- Sn₆TeSe₃ in Amm2: r2SCAN+rVV10 crystal density 6.270 g cm⁻³, mean NN distance 2.868 Å, lattice parameter a 5.757 Å, lattice constant b 5.748 Å, lattice parameter c 17.24 Å, first-shell ⟨d⟩ at the Sn site 3.504 Å
- Ti5TaAl2C4 in P3m1: r²SCAN crystal density 5.672 g cm⁻³, mean NN distance 2.238 Å, lattice parameter a 3.079 Å, lattice parameter c 18.63 Å, average nearest-neighbor distance at the 3-coordinate Ta site 2.138 Å
- Ca₃NbN₃ in Cmcm: r²SCAN cell volume per atom 17.1 A^3/atom
- SrLaGa₄ in I4̄m2, on the lattice of SrLaSi4: LDA density of electronic states g(E) within roughly 0.2 eV on either side of the Fermi level 0.788 states/eV per atom
- Ca₆GeO₈ in Fm3̄m: PBEsol effective mass of electrons 0.41 mₑ
- Ga₂AlBAs₄ in P4̄2m: PBEsol v_t (polycrystal) 3.224 km s⁻¹, elastic-constant Debye temperature T_D 390.8 K
- CsRb₃Au₂Bi₂ in Pm: PBEsol cell volume per atom 39.3 A^3/atom
- 4H-Ge in P63/mmc, +1.2% biaxial strain in the (11-20) plane: Tersoff (force field) cell volume per atom 23.0 A^3/atom; vs lab value: unstrained Ge (Fd-3m): volume 22.64 Å³/atom (298 K, diffraction)
- TaMo3 in Immm, +3% shear strain between [010] and [001]: r²SCAN mean NN distance 2.737 Å, d_min(Ta–first shell) 2.757 Å, maximum distance from Ta to its first-shell neighbors 2.787 Å
- MoNi4 in I4/m: LDA cell volume per atom 10.9 A^3/atom; vs lab value: volume 11.66 Å³/atom (diffraction)
- GaBP₂ in P4̄m2, +1% uniaxial strain along [001], other dimensions held: r²SCAN calculated smallest valence-to-conduction band gap at the same k-point 1.042 eV
- Ga₃AlBP₅ in Imm2, on the lattice of Ga3AlBAs5: HISS calculated E_gap 1.97 eV
- zircon-type HfSiO₄, +2% biaxial strain in the (100) plane: OFR2 cell volume per atom 11.0 A^3/atom; vs lab value: unstrained HfSiO4 (I41/amd): volume 10.73 Å³/atom (diffraction)
- orthorhombic AgCNS: PBEsol E_f 0.27 eV atom⁻¹; vs lab value: AgCNS (C2/c): formation enthalpy 21 kcal/mol
- PbSi₃Ge₄ in R3m: r²SCAN crystal density 5.117 g cm⁻³, mean NN distance 2.433 Å, lattice parameter a 4.039 Å, lattice parameter c 40.11 Å, average nearest-neighbor distance at the 4-coordinate Pb site 2.639 Å
- TiTaCo₂Si₂ in Amm2, -1.2% biaxial strain in the (010) plane: PBEsol density of electronic states g(E) within roughly 0.2 eV on either side of the Fermi level 0.757 states/eV per atom, elastic strain energy 1.204 meV atom⁻¹, average of the two in-plane principal stresses (tension taken as positive) -1.363 GPa